DFT results

Compound & Symmetry & System & lab value & Theory & Remark & Result \\
\hline
ordered NbW$_{0.5}$Mo$_{0.5}$Se$_{4}$ & Pmm2, No. 25 & -2.25% uniaxial strain along [001] & - & PBE+D3(BJ) & doubtful: the average over energy may be far from the value at the Fermi level itself, and can even change the other way & density of states within about 0.4 eV of the Fermi energy 0.481 states/eV per atom \\
BaMg2Bi2 & P-3m1 & - & density 5.95 g/cm³ (Al2CaSi2 type, X-ray density), a = 4.86, c = 8.22 Å (diffraction) & DFT-PBE & - & crystallographic density D$_{x}$ 5.732 g/cm3; avg. NN distance r$_{NN}$ 3.105 Å; a-axis lattice constant 4.922 Å; cell parameter along the c axis 8.340 Å; average distance from the Bi site to its 4 nearest neighbors 2.991 Å \\
ordered RbAuI$_{2.5}$Cl$_{0.5}$ & Cm, No. 8 & -2% biaxial strain in the (100) plane & - & DFT (LDA) & - & atomic volume 34 Å3/atom \\
strontium cerate & P3m1, No. 156 & - & - & PBE+U & - & lowest zone-center optical phonon frequency (negative if imaginary) 107.1 cm-1 \\
ordered Sn$_{0.25}$Ge$_{0.75}$Se$_{0.25}$Te$_{0.75}$ & Cm, No. 8 & +2% biaxial strain in the (001) plane, other dimensions held & - & DFT-PBE & - & harmonic mean of the directional hole effective masses 0.302 m_0; elastic strain energy 6.150 meV/atom; mean in-plane normal stress in the tension-positive convention 1.736 GPa \\
Ta4BC & P4/mcc & - & - & optB88-vdW & doubtful: it includes the strain energy of another functional's geometry & energy relative to the I422 ordering -12.91 meV/atom \\
zirconium mononitride & Fm$\bar{3}$m, No. 225 & on the lattice of TiN & unstrained ZrN (cubic rocksalt, Fm-3m): bulk modulus 249 GPa & DFT (LDA) & - & K$_{0}$ 708 GPa \\
BaSrTi2O6 & Amm2 & +2% biaxial strain in the (001) plane & Ba0.5Sr0.5TiO3 (alloy, Pm-3m): electronic permittivity 5.37 (298 K, square of refractive index, film deposited at 0% OMR, refractive index squared); Ba0.5Sr0.5TiO3 (alloy, perovskite, Pm-3m): refractive index 2.19 (film, at 850 nm, average over 800-900 nm, Swanepoel envelope) & DFT-PBEsol & - & lowest zone-center optical phonon frequency (negative if imaginary) -186.0 cm-1; average high-frequency dielectric constant 6.165; n$_{avg}$ (long-wavelength limit, mean over directions) 2.483 \\
wurtzite cadmium telluride & P6$_{3}$mc, No. 186 & - & CdTe (F-43m): volume 34.01 Å³/atom (diffraction) & DFT (LDA) & - & atomic volume 33 Å3/atom \\
ZnGaPS & R3m & -1.5% biaxial strain in the (0001) plane & - & GW (G₀W₀@PBE) & - & computed energy gap 2.6 eV \\
Cd1 P1 Te3 & C2/m, No. 12 & -2.25% uniaxial strain along [100], other dimensions held & - & PET-OMAD-S+D3(BJ) (machine-learned potential) & - & elastic strain energy 2.947 meV/atom; uniaxial stress (tension positive) -1.530 GPa \\
ordered Mg$_{0.5}$Cd$_{0.5}$Sn$_{0.5}$Ge$_{0.5}$O$_{3}$ & R3, No. 146 & -1.5% biaxial strain in the (0001) plane & - & PET-OMat-S (machine-learned potential) & - & elastic strain energy 5.637 meV/atom; mean in-plane normal stress in the tension-positive convention -5.317 GPa \\
titanium orthosilicate & Cmmm, No. 65 & +1.6% biaxial strain in the (010) plane, other dimensions held & - & DFT-PBE & - & lowest zone-center optical phonon frequency (negative if imaginary) -135.3 cm-1 \\
C1 N2 Nb3 & Pmmm, No. 47 & - & - & DFT-PBE & - & atomic volume 11 Å3/atom \\
zinc-blende InAs & F-43m & at 4 GPa & InAs (F-43m) at ambient pressure: band gap 0.36 eV (300 K) & mBJ & - & computed minimum direct band gap 0.750 eV \\
Ge5STe4 & Cm & - & - & DFT (LDA) & - & electron band mass 0.23 m_0 \\
RuAl & Pm-3m & on the lattice of NiAl & unstrained RuAl (Pm-3m): bulk modulus 208 GPa & SevenNet-l3i5 (machine-learned potential) & - & K$_{0}$ 313 GPa \\
C1 Ga2 N1 Ti4 & P$\bar{3}$m1, No. 164 & - & - & SevenNet-0 (machine-learned potential) & - & lowest zone-center optical phonon frequency (negative if imaginary) 70.60 cm-1 \\
anhydrite-type NaO$_{4}$Cl & - & - & - & DFT-PBEsol & - & computed energy gap 5.6 eV \\
B4 Pb1 Zn1 & Pmmm, No. 47 & - & - & DFT (LDA) & doubtful: it includes the strain energy of another functional's geometry & E$_{f}$ 0.7 eV per atom \\
Li3VO4 & Pmn21 & -0.75% biaxial strain in the (001) plane & unstrained Li3VO4 (Pmn21): volume 10.65 Å³/atom (diffraction) & DFT-PBEsol & - & atomic volume 10 Å3/atom \\
ordered W$_{0.5}$Mo$_{0.5}$O$_{3}$ & - & 2D sheet & - & DFT-PBEsol & doubtful & valence band maximum below the vacuum level 8.2 eV \\
In2Al2P3Sb & Amm2 & Ima2 order & - & DFT-PBEsol & - & atomic volume 25 Å3/atom \\
gallium(II) telluride & - & 2D sheet, +3% uniaxial strain in its plane, at right angles to a shortest lattice vector & - & DFT-r2SCAN & without LO-TO splitting & highest optical phonon frequency at Γ 287 cm-1 \\